TaWS3Se in P1, #1, bismuth-on-selenium substitution (BiSe) (next to 2 Ta and 1 W), 1 in 4 by HSE06+D3(BJ) => DOS near E_F (about ±0.4 eV) 0.269 states/eV per atom
Na2AuCoO4 in Amm2, (010) surface, 5.4 Å film by HISS (remark: not the ground state) => highest spin magnetic moment among all atomic sites 1.782 μ_B
Pb2AsI in R3m, #160, tin-on-arsenic substitution (SnAs), 1 in 7 by HSE06 => substitution energy 0.98 eV
Fe3PtNi2 in P4/mmm, #123, (110) surface, 7.3 Å film by PBEsol => DOS near E_F (about ±0.2 eV) 1.040 states/eV per atom, highest spin magnetic moment among all atomic sites 2.997 μ_B
MgMo3S4 in P-1, #2, selenium-on-sulfur substitution (SeS) (site 3 of 4), 1 in 16 by PBEsol => substitution energy 0.44 eV
Ti3TaAl8 in Amm2, #38, neutral titanium vacancy defect (VTi) (site 2 of 3), 36-atom cell by r2SCAN => DOS near E_F (about ±0.4 eV) 0.427 states/eV per atom
cubic perovskite BaMoO3 in Pm-3m, #221, cesium-on-barium substitution (CsBa), 1 in 8 by HSE06 => DOS near E_F (about ±0.4 eV) 0.298 states/eV per atom
La4Ga2Al in R-3m, #166, tin-on-gallium substitution (SnGa), 1 in 8 by HSE06 => DOS near E_F (about ±0.4 eV) 0.742 states/eV per atom
Th2NBiO in I-4m2, #119, (100) surface, 4.1 Å film by PBEsol => conduction band minimum below the vacuum level 2.28 eV
ScMnS2 in P4/mmm, #123 by PBEsol => Hill-averaged Poisson ratio 0.267, longitudinal wave velocity of the polycrystalline aggregate 5.923 km/s, transverse elastic wave velocity in the polycrystal 3.340 km/s, Debye temperature from elastic constants 433.6 K
HgZn2S3 in P3m1, #156, (11-20) surface, 9.7 Å film by PET-OMat-S+D3(BJ) (machine-learned potential) => γ_surf 0.49 J/m^2
Fe3Ge in Pm-3m by PBEsol+DMFT => largest paramagnetic-state d-shell local moment at long times 1.747 μ_B, instantaneous d-shell moment (maximum over sites) 2.306 μ_B
Ba2P7Br in P21/m, neutral P vacancy (site 5 of 5), 40-atom cell, from the pure elements by SevenNet-l3i5 (machine-learned potential) => formation energy E_f 1.05 eV
MgZn3O4 in Cmcm, #63 by HSE06 => calculated widest band gap in the vicinity of the Fermi level 3.205 eV, calculated gap between the highest occupied and lowest unoccupied levels 3.205 eV; vs measured: Mg0.25Zn0.75O (alloy, wurtzite, P63mc): band gap 3.8 eV (film, 300 K, optical absorption)
Ti3Mo13 in Amm2, Nb substituting for Mo (site 6 of 7), 1 in 26 by optB88-vdW (remark: doubtful: it includes the strain energy of another functional's geometry) => substitution energy 0.03 eV
Ni5Au in Cmmm, #65 by PBEsol => longitudinal wave velocity of the polycrystalline aggregate 5.287 km/s, transverse elastic wave velocity in the polycrystal 2.686 km/s, Debye temperature from elastic constants 396.8 K
In2SiS5 in P1, #1 by HSE06 => calculated bandgap energy 2.94 eV
YTi2Co2 in I4/mmm, (100) surface, 12.3 Å film by BEEF-vdW => DOS near E_F (about ±0.2 eV) 1.081 states/eV per atom
In4PAs2Sb in I-42m, #121, (100) surface, 12.3 Å film by r2SCAN+D3(BJ) => γ_surf 1.07 J/m^2
MnPdNi4 in P-1 by PBEsol => DOS near E_F (about ±0.4 eV) 1.261 states/eV per atom, spin polarisation near the Fermi level -29.78 %, highest spin magnetic moment among all atomic sites 3.333 μ_B
MnGe4Se5 in I4, #79 by HSE06 => magnetic moment 0.50 μB/atom
CuBSe2 in Pna21, (010) surface, 11.0 Å film by HLE16 => conduction band minimum below the vacuum level 4.45 eV
CsNa2Bi in R-3m, neutral Ar interstitial, 32-atom cell by HSE06 => calculated widest band gap in the vicinity of the Fermi level 0.426 eV, calculated gap between the highest occupied and lowest unoccupied levels 0.426 eV
Ga3Al4As6Sb in Imm2, #44, neutral gallium-on-aluminum antisite defect (GaAl) (site 1 of 4), 28-atom cell, from the pure elements by PBEsol => formation energy E_f 0.25 eV
KTlSe3 in Cmc21, (110) surface, 6.0 Å film by r2SCAN => calculated minimum vertical band gap 1.851 eV
copper germanide in P6_3/mmc, #194, (10-10) surface, 13.6 Å film by PBEsol+D3(BJ) => E_vac − E_F 4.67 eV; vs measured: Cu3Ge (ε1, orthorhombic, Pmmn): work function 4.47 eV (film, epitaxial on c-plane sapphire, average, calibrated against HOPG, KPFM)
PdCuZn2 in Fm-3m, #225 by HSE06 => DOS near E_F (about ±0.4 eV) 0.252 states/eV per atom
WMo2S3Se3 in P3m1 by rVV10 => calculated widest band gap in the vicinity of the Fermi level 0.701 eV, calculated gap between the highest occupied and lowest unoccupied levels 0.701 eV
La3Au4Sn2 in C2/m, #12, (010) surface, 7.0 Å film by r2SCAN+SOC => calculated bandgap energy 0.00 eV
V2CrS4Se2 in P3m1, #156 by LDA => calculated gap between the highest occupied and lowest unoccupied levels 0.000 eV
Ge4C, slab model of the (11-20) surface, about 7 Å thick ({110} on the underlying cubic axes), with Sn for the outermost Ge by r2SCAN (remark: doubtful) => DOS near E_F (about ±0.2 eV) 0.293 states/eV per atom
Nb3TaCo4Si4 in Pmm2, #25 by HSE06 (remark: doubtful) => volume per atom 14.2 Å³/atom